Task: estimate the GGA-PBE result for IrPtSi2 [#11].
Answer: average volume per atom 14.9 Å^3/atom

Task: estimate the GGA-PBEsol result for hcp Sn [P63/mmc].
Answer: average volume per atom 26.1 Å^3/atom
In the lab, Sn (I41/amd) shows a volume of 27.06 Å³/atom (298 K, diffraction).

Task: estimate the PET-MAD-S 1.6 (machine-learned potential) result for MoSn2 [#180].
Answer: average volume per atom 19.4 Å^3/atom

Task: estimate the GGA-PBEsol result for PtNi5Si3 [#38].
Answer: average volume per atom 11.6 Å^3/atom

Q: What does SevenNet-l3i5 (machine-learned potential) give for AgO [P42/mmc]?
A: The average volume per atom is 15.2 Å^3/atom.
Experimentally, AgO (C2/c) has a volume of 13.33 Å³/atom (diffraction).

Task: estimate the r²SCAN result for B2 RhIn.
Answer: average volume per atom 16.5 Å^3/atom
In experiments on it, the volume is 16.32 Å³/atom (diffraction).

Q: What does GGA-PBEsol give for MgZnSc4Se8 [F-43m] (-3% biaxial strain in the (001) plane)?
A: The average volume per atom is 23.2 Å^3/atom.

Task: estimate the PBE+D3(BJ) result for NbPBr [#187].
Answer: average volume per atom 19.3 Å^3/atom

Task: estimate the revPBE result for B2 LiMg [#221] (under 3 GPa).
Answer: average volume per atom 18.9 Å^3/atom

Q: What does optB88-vdW give for CdSc2S4 thiospinel?
A: The average volume per atom is 22.5 Å^3/atom.

Task: estimate the MACE-MPA-0 (machine-learned potential) result for HfTi2O6 [#164].
Answer: average volume per atom 9.9 Å^3/atom

Q: What does r²SCAN give for Ti2TaW3 [#156]?
A: The average volume per atom is 16.4 Å^3/atom.